- cubic gadolinium hexaboride in Pm-3m: BLYP volume 10 Å³/atom [experimental value: volume = 9.93 Å³/atom (diffraction)]